Simulation summary

| formula | symmetry | case | method | result | experiment |
|---|---|---|---|---|---|
| orthorhombic ordered Rb0.5Li0.5Cl | Cmcm | - | r2SCAN+rVV10 | crystal density 2.60 g/cc; formation energy ΔEcp relative to the most competing phases -2 meV atom⁻¹; atomization energy per atom 3.48 eV per atom | - |
| orthorhombic LaPdGe | Imm2 | - | r2SCAN | E_f -1.00 eV per atom | - |
| cubic ammonium bromide | P-43m | - | the Bethe-Salpeter equation (on r2SCAN's bands) | Eb^BSE (lowest singlet exciton) 0.553 eV; splitting between the lowest singlet and the lowest bright exciton 0.000 meV; first bright exciton's total oscillator strength 6.73 per nm³ | - |
| LaSF | P4/nmm | - | HSE06 | computed lowest direct bandgap 2.41 eV | band gap 2.71 eV (powder, diffuse reflectance) |
| monoclinic Nd2VO4(PO4) | Pc | temperature: 300 | Boltzmann equation in r2SCAN | Tr(κL)/3 (r2SCAN, T = 300 K) 2.3 W/mK; r2SCAN BTE phonon thermal conductivity κph in the direction of poorest heat conduction at 300 K 2.11 W/mK; ratio of maximum to minimum directional lattice thermal conductivity at 300 K from the Boltzmann transport equation with the r2SCAN functional 1.26; mean phonon Γ/ω (r2SCAN, 300 K) 2.5 %; proportion of κL due to wave-like phonon tunnelling at 300 K (Boltzmann equation, r2SCAN) 16 % | - |
| LiGe2N3 | Cmc21 | - | an independent-particle absorption spectrum (r2SCAN+rVV10, shifted to HSE06's gap) | birefringence value (Δn) at λ = 589 nm 0.030; real refractive index (589 nm) 2.17; computed energy of the absorption threshold above the fundamental gap 0.04 eV | - |
| Zr2SiAsSe2 | P-4m2 | - | r2SCAN | r2SCAN electron-phonon resistivity at 300 K in the lowest-resistivity direction 25.19 μΩ-cm | - |
| ThBe13 | Fm-3c | - | r2SCAN | V/N 9.9 Å3/atom | volume 10.03 Å³/atom (diffraction) |
| tetragonal TlCuI2 | I-4m2 | - | r2SCAN+rVV10 | E_f -0.43 eV per atom | - |
| tetragonal Mn2AlH | I-4m2 | - | r2SCAN, from the Fermi surface | average plasma frequency ωp 2.25 eV | - |
| RhSiS | P21/c | - | r2SCAN | magnetic moment per atom 0.00 Bohr magnetons per atom | - |
| tetragonal ZrSnTe | P4/nmm | - | r2SCAN | r2SCAN electron-phonon resistivity at 300 K in the lowest-resistivity direction 26.59 μΩ-cm | - |
| tetragonal AgZnVO4 | I-4 | - | r2SCAN | crystal density 4.49 g/cc; formation energy ΔEcp relative to the most competing phases 19 meV atom⁻¹; atomization energy per atom 4.70 eV per atom | - |
| orthorhombic Tl2ZnAlTe5 | Imm2 | - | r2SCAN+rVV10 | solar absorptance of a flat surface 58 %; −ε1/ε2 at 633 nm 0.00; reflectivity at 633 nm 20 % | - |
| monoclinic SrTaN2 | P2_1/m | - | r2SCAN | crystal density 7.98 g/cc; atomization energy per atom 6.07 eV per atom; electronic density of states at the Fermi level N(EF) 0.271 per eV per atom | - |
| Ba2CdCl6 | P-62m | - | r2SCAN+rVV10 | static relative permittivity 12.2 | - |